Simulation summary

crystal & symmetry & functional & remark & formation energy [eV/atom] & experiment \\
\hline
MoP4 & C2/m & HSE06 & doubtful: it includes the strain energy of another functional's geometry & -0.35 & - \\
Ba$_{4}$SiGeTe$_{8}$ & Pm & HSE06 & - & -1.23 & - \\
YbMn2Sb2 & P-3m1 & HSE06 & - & -0.68 & - \\
FeCo2Ga & Fm-3m & PET-OMat-S (machine-learned potential) & - & -0.22 & formation enthalpy = -103.2 kJ/mol (powder, 298 K, high-temperature direct synthesis calorimetry) \\
NiIn$_{2}$ & P4/mmm & BEEF-vdW & - & -0.04 & - \\
ScGa$_{2}$AlN$_{4}$ & Amm2 & MACE-MPA-0 (machine-learned potential) & - & -0.96 & - \\
Cd$_{3}$SnS$_{3}$Te & R3m & HSE06 & - & -0.56 & - \\
CrAu$_{5}$ & P4/mmm & MACE-MPA-0 (machine-learned potential) & not the ground state & 0.08 & - \\
LiHgI3 & C2/m & PBEsol & - & -0.83 & - \\
Cs2Cd2SPo2 & C2/m & HSE06 & - & -0.87 & - \\
Sc$_{3}$CoAl$_{3}$Ga$_{2}$ & P-62m & r2SCAN & - & -0.69 & - \\
HgZn$_{4}$SSe$_{4}$ & R3m & MACE-MPA-0 (machine-learned potential) & - & -0.61 & - \\